Computed values

We ran LDA on a (010)-oriented surface of C54 titanium disilicide in Fddd (10.2 Å thin film) and found that its vacuum work function is 4.83 eV. In the lab, TiSi2 (Fddd) shows a work function of 3.95 eV.
When the (110) surface of AlRhCo2 in Pmmm (8.4 Å film) is calculated with PBEsol, the magnetic moment is 0.80 μB/atom.
We ran PET-MAD-S 1.6 (machine-learned potential) on Cs2Pt3S4 in Fmmm and found that its Voigt–Reuss–Hill shear modulus is 10.95 GPa, its Hill-averaged Young's modulus is 28.97 GPa, its ν_VRH is 0.323, its polycrystalline longitudinal sound velocity is 2.527 km s⁻¹, its aggregate shear-wave velocity V_S is 1.292 km s⁻¹ and its elastic Debye temperature θ_D is 142.7 K.
When an antimony-for-tellurium substitution (site 3 of 4) in Zn5HgSe2Te4 in P3m1 (25% Sb doping) is calculated with PBE (remark: doubtful), the M_tot per cell is 0.121 Bohr magnetons and the largest atomic spin magnetic moment is 0.051 Bohr magnetons.
When a (11-20)-oriented surface of Si5C in P3m1 (7.2 Å thin film) is calculated with PBEsol, the electronic density of states near the Fermi level (within about 0.2 eV) is 0.207 states/eV per atom.
When neutral cadmium on the aluminum site in ZnCdGaAl3O8 in R3m (28 atoms per supercell, pure elements as reference) is calculated with SevenNet-0 (machine-learned potential), the defect formation energy is 6.97 eV.
When the (001) surface of HfPtSi in Pnma (11.3 Å film) is calculated with r2SCAN, the vacuum work function is 4.15 eV.
We ran PET-OMat-S+D3(BJ) (machine-learned potential) on LaYCl6 in P-6 and found that its formation enthalpy is -2.67 eV/atom.
We ran PBE on a (010)-oriented surface of WGeSi in Cmcm (12.1 Å thin film) and found that its vacuum work function is 4.29 eV.
We ran SCAN on Pt3PdGe2Si2 in Pm and found that its electronic density of states near the Fermi level (within about 0.4 eV) is 0.259 states/eV per atom.
When AlInGaTe2S2 in Pm is calculated with PET-OMat-S (machine-learned potential) (remark: doubtful: the cell and its end members may not have kept one structure), the energy relative to the composition-weighted average of In2GaTe2S2 and Al2GaTe2S2 in their Pm forms is 9.519 meV per atom.
We ran r2SCAN on a fluorine-for-oxygen substitution (site 2 of 4) in BaSrTi2O6 (BST50) in Amm2 (8.33% F doping) (remark: doubtful: the moment doesn't fit the electron count, so bands are partly filled on this k-mesh) and found that its M_tot per cell is 0.687 Bohr magnetons and its largest atomic spin magnetic moment is 0.180 Bohr magnetons.
When a (010)-oriented surface of HfZrN in Cmmm (11.5 Å thin film) is calculated with PBE, the vacuum work function is 3.32 eV.
We ran PBE on PdNiAg2 in Pmmm (remark: doubtful) and found that its electronic density of states near the Fermi level (within about 0.2 eV) is 0.953 states/eV per atom and its spin polarization P close to the Fermi level is -54.97 %.
When a (110)-oriented surface of cubic zinc sulfide (15.4 Å thin film) is calculated with HSE06@PBE, the EA is 3.39 eV. Measurements on it find an electron affinity of 3.8 eV ((110) face, photoemission ionisation energy minus band gap).
When an ultrathin sheet of WMoSe2Te2 in Pmn21 (2 ML) is calculated with LDA (remark: doubtful), the vacuum work function is 4.60 eV.
When the (110) surface of IrSn4 in Ccce (11.3 Å film) is calculated with PBE, the mean nearest-neighbour (NN) spacing is 2.710 Å, the slab thickness between the outermost nuclei is 10.37 Å and the minimum distance between any two atoms is 2.671 Å.
When HfVN2 in P-6m2 is calculated with r2SCAN, the atomic volume is 10.1 A^3/atom.
We ran r2SCAN on a (11-20)-oriented surface of Sn2GeSi in P3m1 (8.4 Å layer with hydrogen surface passivation) and found that its centre-to-centre vertical distance between the film's highest and lowest atoms other than hydrogen is 6.811 Å and its minimum interatomic distance excluding H atoms is 2.419 Å.
We ran PBEsol on an antimony-for-silicon substitution (next to 3 Co and 6 Ti) in Ti3Co3GeSi2 in P-6 (1 of 6 replaced) and found that its substitutional energy is 1.57 eV.
We ran PBEsol on a (0001)-oriented surface of hcp titanium (6.9 Å thin film) and found that its mean nearest-neighbour (NN) spacing is 2.760 Å, its slab thickness between the outermost nuclei is 4.390 Å and its minimum distance between any two atoms is 2.760 Å.
We ran HSE06@PBE on an ultrathin sheet of Sn4TeSSe2 and found that its EA is 3.25 eV.
When O substituting for Cl in ZrPCl in P3m1 (under +2.4% of biaxial strain in the (0001) plane, 1 in 9) is calculated with LDA (remark: doubtful: it includes the strain energy of another functional's geometry), the substitutional energy is -0.64 eV.
When a (11-20)-oriented surface of HgZnTe2 in R3m (6.6 Å thin film) is calculated with LDA, the ionisation energy is 5.22 eV.
We ran AM05 on a neutral cadmium monovacancy (site 6 of 6) in Cd3SSe2 in Cm (36 atoms per supercell, pure elements as reference) (remark: doubtful: it includes the strain energy of another functional's geometry) and found that its defect formation energy is 3.54 eV.
When W2MoGeSi5 in Cm is calculated with PBEsol, the minimum distance between any two atoms is 2.581 Å.
When a (100)-oriented surface of FeAlF5 in Immm (5.4 Å thin film) is calculated with PBEsol, the largest atomic spin magnetic moment is 3.352 Bohr magnetons.
When SrCaPb6 in P4/mmm is calculated with PET-OMAD-S (machine-learned potential), the atomic volume is 29.5 A^3/atom.
We ran LDA on GeSi7 in Cmm2 (remark: doubtful: it includes the strain energy of another functional's geometry) and found that its formation enthalpy is 0.12 eV/atom.
We ran LDA on a neutral antimony monovacancy (site 2 of 2) in GeSb2S4 in R3m (28 atoms per supercell, pure elements as reference) (remark: doubtful: it includes the strain energy of another functional's geometry) and found that its defect formation energy is 1.17 eV.
When a (100)-oriented surface of bronze-phase titanium dioxide (11.5 Å thin film) is calculated with PBEsol+U, the ionisation energy is 7.36 eV. As measured, TiO2 (anatase, I41/amd) has an ionisation energy of 7.3 eV (valence band maximum relative to vacuum).
When an ultrathin sheet of VSnS4 in P2/m (3 ML) is calculated with LDA, the electronic density of states near the Fermi level (within about 0.2 eV) is 0.469 states/eV per atom, the spin polarization P close to the Fermi level is 37.41 % and the largest atomic spin magnetic moment is 0.583 Bohr magnetons.